wurtzite ZnO / r²SCAN, over all directions / mean electron effective mass 0.21 electron masses [lab value: electron mass = 0.3 m_e]